Simulation summary

Q: What does PBE0@PBE give for lanarkite-type Pb2MoO5?
A: The calculated band gap is 4.66 eV.
In experiments on it, the band gap is 4.25 eV (single crystal, optical absorption edge).

Q: What does GLLB-SC give for ordered Si2.75Ge0.25N4 (P1, No. 1)?
A: The calculated smallest direct gap is 6.914 eV.

Q: What does PW91 give for Tl3Al (P-6m2, No. 187) (at a pressure of 0.5 GPa)?
A: The volume is 27.8 Å³/atom.

Q: What does PBE+D3(BJ) give for HgTiO2Cl2 (Pmm2, No. 25) (remark: without LO-TO splitting)?
A: The top optical phonon is 468 cm-1.

Q: What does WC give for a 2D sheet of ordered MoS0.5Se1.5 (remark: doubtful)?
A: The ionization energy is 5.61 eV.

Task: estimate the PBEsol result for B1 ScSb.
Answer: density of states at the Fermi level 0.178 states/eV per atom, mean Fermi velocity 6.838 10⁵ m/s, shear modulus (Hill average) 36.60 GPa, Young's modulus (Hill average) 93.89 GPa, elastic constant C11 169.1 GPa and elastic constant C12 23.38 GPa

Task: estimate the PBE result for Pb2SbNbO6 (Amm2, No. 38) (+1.6% isotropic strain within the (001) plane) (remark: doubtful).
Answer: hole mass (harmonic mean over directions) 0.959 m_e

Q: What does PBEsol give for ZrW3Si4 (Cmc21, No. 36)?
A: The volume is 14.8 Å³/atom.

Q: What does PBE give for Mn (Fm-3m)?
A: The density of states at the Fermi level is 1.524 states/eV per atom and the mean Fermi velocity is 3.964 10⁵ m/s.

Q: What does PBE give for LiLaAg2 (P4/mmm, No. 123)?
A: The bulk modulus is 40 GPa.

Q: What does PBEsol give for Li2MgPb (P63/mmc)?
A: The volume is 22.1 Å³/atom.
When Li2MgPb (Fm-3m) is measured, the volume is 19.49 Å³/atom (diffraction).

Q: What does PBEsol give for Ta (Im-3m, No. 229)?
A: The elastic constant C44 is 86.33 GPa.
When Ta (Im-3m) is measured, the C44 is 81.8 GPa (single crystal, 298 K).

Task: estimate the SCAN result for LaIn2 (Imma, No. 74).
Answer: density of states within about 0.2 eV of the Fermi level 0.704 states/eV per atom

Task: estimate the PBEsol+U result for a sheet of MnF2 (remark: without LO-TO splitting).
Answer: top optical phonon 379 cm-1

Q: What does PBE+U give for Tm3GdCo14B6 (P6/mmm, No. 191)?
A: The lattice constant a is 4.999 Å and the lattice constant c is 12.74 Å.

Task: estimate the EAM (force field) result for Co2Ni2Cu (R-3m, No. 166) ((0001)-plane biaxial strain: +3%, cell clamped out of plane).
Answer: energy relative to the unstrained cell 22.09 meV/atom and mean in-plane stress, positive in tension 9.592 GPa

Q: What does r2SCAN give for CoCu (P-6m2, No. 187)?
A: The density of states within about 0.2 eV of the Fermi level is 0.534 states/eV per atom, the mean Fermi velocity is 5.227 10⁵ m/s, the spin polarisation near the Fermi level is -46.63 % and the largest spin moment on one atom is 1.853 μB.

Q: What does rigid-ion Morse (force field) give for ordered Mg0.4Zn0.6O (Cm, No. 8) (strained +3% in shear between [010] and [001])?
A: The energy relative to the unstrained cell is 0.992 meV/atom and the shear stress is 0.896 GPa.

Q: What does SevenNet-l3i5+D3(BJ) (machine-learned potential) give for MgCdZn4O6 (Cm, No. 8) (uniaxial [010] strain of -0.8%)?
A: The energy relative to the unstrained cell is 0.249 meV/atom and the uniaxial stress, positive in tension is -0.783 GPa.

Q: What does PET-OMat-S (machine-learned potential) give for ordered AlP0.5As0.5 (P-4m2, No. 115)?
A: The lowest optical phonon at the zone centre (negative if imaginary) is 117.4 cm⁻¹.

Q: What does PBEsol give for Pt4SiGe3 (Pm) (-1% biaxial strain in the (010) plane)?
A: The lattice constant a is 5.651 Å, the lattice constant b is 3.716 Å, the lattice constant c is 5.997 Å, the density is 13.53 g/cm³, the mean distance to the nearest neighbour is 2.459 Å and the shortest distance from Si to its first shell of neighbours is 2.396 Å.

Q: What does rSCAN give for a 2D sheet of ZrSn3S8?
A: The electron affinity is 5.92 eV.

Q: What does LDA give for ordered W0.5Mo0.5STe (P-6m2, No. 187)?
A: The lowest optical phonon at the zone centre (negative if imaginary) is 34.70 cm⁻¹.

Task: estimate the PBEsol result for LiMgF3 (Pm-3m, No. 221).
Answer: density 2.520 g/cm³, mean distance to the nearest neighbour 2.098 Å, lattice constant a 3.874 Å and mean distance from the Li site to its 12 nearest neighbours 2.740 Å

Task: estimate the LDA result for ordered In0.75Ga0.25S (P3m1, No. 156).
Answer: mean electron mass 0.12 m_e

Task: estimate the PBE+D3(BJ) result for AlB3N4 (Pmm2, No. 25) (at a pressure of 1.5 GPa).
Answer: calculated smallest direct gap 2.721 eV

Task: estimate the PBE result for BaSnZr2O6 (P4/mmm, No. 123) (remark: doubtful).
Answer: hole mass (harmonic mean over directions) 1.455 m_e

Task: estimate the PET-OMat-S (machine-learned potential) result for Ti3Se2O4 (C2, No. 5).
Answer: volume 25.4 Å³/atom

Task: estimate the PET-OMat-S (machine-learned potential) result for C (Fd-3m).
Answer: bulk modulus 424 GPa
In the lab, it shows a bulk modulus of 442 GPa (diamond, ultrasonic measurement).

Q: What does PW91 give for MgGeN2 (P3m1) (+0.8% uniaxial strain along [0001])?
A: The energy relative to the unstrained cell is 0.657 meV/atom and the uniaxial stress, positive in tension is 1.924 GPa.

Q: What does r2SCAN give for MoNi3 (Pmmn, No. 59) (fixed NbNi3 cell)?
A: The mean distance to the nearest neighbour is 2.526 Å and the mean distance from the Mo site to its 12 nearest neighbours is 2.576 Å.

Q: What does r2SCAN give for InGaNAs (R3m, No. 160)?
A: The volume is 19.1 Å³/atom.